Computed values

formula & space group & case & expt. & method & calculated electronic band gap [eV] \\
\hline
K3O(NO2) & I4cm & - & - & HSE06 & 1.31 \\
CuGaO2 & Pna21 & - & band gap = 1.47 eV (powder, diffuse reflectance absorption edge) & r2SCAN & 0.55 \\
NH$_{4}$NiCl$_{3}$ & I4/mcm, No. 140 & - & - & r2SCAN & 1.97 \\
PbB$_{2}$O$_{3}$F$_{2}$ & P31m, No. 157 & - & - & HSE06 & 6.63 \\
MnSe & P4/nmm & - & MnSe (NaCl type, Fm-3m): band gap = 2.5 eV & HSE06 & 3.09 \\
NpAlB$_{4}$ & Pbam, No. 55 & - & - & r2SCAN & 0.00 \\
RhP$_{2}$ & Pa-3, No. 205 & non-spin-polarized & RhP2 (P21/c): optical gap = 1.0 eV (powder, 298 K, approximate, diffuse reflectance) & r2SCAN & 0.00 \\
SrCa$_{2}$F$_{6}$ & P-3m1, No. 164 & - & - & DD-RSH-CAM with spin-orbit coupling & 13.12 \\
LiAgIn$_{2}$Te$_{4}$ & P222$_{1}$, No. 17 & - & - & r2SCAN & 1.18 \\
Li$_{10}$Be$_{2}$O$_{7}$ & P-1, No. 2 & - & - & PBE & 4.93 \\
Li$_{47}$N$_{11}$Te$_{7}$ & Cm, No. 8 & - & - & HSE06 & 3.13 \\
Ba$_{4}$Mg$_{3}$(CO$_{3}$)$_{6}$(C$_{2}$O$_{4}$) & P-1, No. 2 & - & - & PBE0 & 5.58 \\
RbTl4F5 & C2 & - & - & PBE0 & 5.28 \\
VNi$_{2}$B$_{4}$ & Immm, No. 71 & - & - & r2SCAN & 0.00 \\
NiTcCl$_{6}$ & Fm-3m, No. 225 & - & - & r2SCAN+rVV10 & 0.48 \\
KLiB$_{2}$O$_{3}$F$_{2}$ & R32, No. 155 & - & - & HSE06 & 7.89 \\
CaCeMoO$_{6}$ & P-1, No. 2 & - & - & r2SCAN+U & 2.10 \\
OsSBr9 & P1 & - & - & r2SCAN+rVV10 & 0.74 \\
HgW$_{2}$Se$_{4}$ & Pmm2, No. 25 & - & - & r2SCAN+rVV10 & 1.37 \\
Ba$_{2}$SrMoO$_{6}$ & I4/m, No. 87 & - & - & HSE06 & 3.62 \\
YOBr & P4/nmm, No. 129 & start: r²SCAN & - & GW (G0W0@r2SCAN) & 6.76 \\
Lu$_{2}$InF$_{7}$ & Cmm2, No. 35 & - & - & HSE06 & 4.94 \\
stage-1 LiC$_{6}$ & - & - & band gap = 0 eV (a metal, no gap) & r2SCAN & 0.00 \\
HgMo6Se6S2 & R-3 & - & - & r2SCAN & 0.00 \\
NbMoO5Br & Cm & - & - & HSE06 & 2.53 \\
Rb$_{2}$PdO$_{2}$ & Immm, No. 71 & - & - & PBE & 1.12 \\
CoFe$_{3}$Se$_{4}$ & P-42m, No. 111 & - & - & HSE06 & 1.37 \\
YMnIn & Cmcm, No. 63 & - & - & r2SCAN & 0.00 \\
BaSr$_{2}$F$_{6}$ & P-62m, No. 189 & - & - & PBE0 & 9.40 \\
CsGaF$_{4}$ & P4/mmm, No. 123 & - & - & PBE0 & 8.53 \\
BaCdS2 & P3m1 & - & - & HSE06 & 2.31 \\
Ca$_{2}$NI & P6$_{3}$/mmc, No. 194 & - & - & r2SCANh & 3.42 \\